First-principles data

r²SCAN gives ScHf5Nb2Mn8Fe3 in P-6m2 a theoretical band gap of 0.0 eV. HSE06 predicts that RbK₃Na₂Al₂H₁₂ in P4̄m2 has a theoretical band gap of 3.4 eV. r2SCAN+rVV10 gives Fe₂PdSb₆ in Pnnm a theoretical band gap of 0.0 eV. HSE06 gives AlBO3 in P21/c a theoretical band gap of 8.3 eV. HSE06 gives zinc blende magnesium telluride a theoretical band gap of 3.3 eV. In the lab, it shows a band gap of 3.5 eV (quoted in the Experimental column of Table 1). HSE06 gives Li₆Cd₂O₂(O₂)₃ in R3m a theoretical band gap of 0.0 eV. DD-r2SCANH with spin-orbit coupling predicts that LuZrO3F in P21 has a theoretical band gap of 6.6 eV. r2SCAN+U predicts that LiMgNiFeO₄ in I4̄m2 has a theoretical band gap of 2.7 eV. HSE06 gives BaTe in Cmcm a theoretical band gap of 2.0 eV. r2SCAN+rVV10 gives Sn₂(PO₄)F in P2₁/c a theoretical band gap of 3.3 eV. r2SCAN+rVV10 gives Ag₂Bi₄Te₇ in P2₁/m (spin-unpolarized) a theoretical band gap of 0.5 eV. DD-r2SCANH predicts that diboron trioxide in P3₂ has a theoretical band gap of 12.8 eV. Experimentally, B2O3 (amorphous) has an optical gap of 7.2 eV. G0W0 with spin-orbit coupling gives In₂Se₂S in Cc a theoretical band gap of 2.1 eV. HSE06 gives NaRuSiO₅ in C2/c a theoretical band gap of 2.2 eV. HSE06 predicts that BeAlAsTe in Pmn2₁ has a theoretical band gap of 2.2 eV. r2SCAN+rVV10 gives NiRh₂Sb₃ in P2₁/m a theoretical band gap of 0.0 eV. HSE06 gives plumbous bromide in Fm3̄m a theoretical band gap of 3.6 eV. As measured, PbBr2 (Pnma) has an optical gap of 3.93 eV (8 K, two-photon excitation spectroscopy). HSE06 gives Co₂TaO₅ in P1̄ a theoretical band gap of 3.0 eV. r2SCAN+U+rVV10 gives NiSb₃O₆ in P1 a theoretical band gap of 1.2 eV. r2SCAN+U predicts that Ti₂RuO₅ in P2₁/c has a theoretical band gap of 0.0 eV. r²SCAN gives Cr₂Mo₂N₃ in P3̄m1 a theoretical band gap of 0.0 eV. HSE06 gives BaPd₂S₄ in P2₁/m a theoretical band gap of 1.8 eV. r²SCAN gives cubic zinc dioxide a theoretical band gap of 2.9 eV. When ZnO2 (Pa-3) is measured, the band gap is 4.6 eV (nanostructure, optical absorption). r²SCAN gives Fe₅CoGaGe in P4/mmm a theoretical band gap of 0.0 eV. r2SCAN+rVV10 predicts that ScSbF6 in Cc has a theoretical band gap of 5.0 eV. G0W0 with spin-orbit coupling predicts that SrBi2O6 in P-31m has a theoretical band gap of 3.1 eV. Experiment gives SrBi2O6 (P-31m) an optical gap of 2.0 eV (diffuse reflectance). r2SCAN+rVV10 predicts that BiScSnO₅ in Cc has a theoretical band gap of 2.9 eV. HSE06 gives BiTe₃ in R3̄m a theoretical band gap of 0.7 eV. GW (G₀W₀@r2SCAN) gives AlO(NO3) in Pnma a theoretical band gap of 7.1 eV. HSE06 gives Mn2GaAl(AsO4)4 in C2 a theoretical band gap of 3.7 eV. HSE06 predicts that MgVO₂ in I4₁/amd has a theoretical band gap of 2.9 eV. HSE06 gives KSiON in Ima2 a theoretical band gap of 4.7 eV.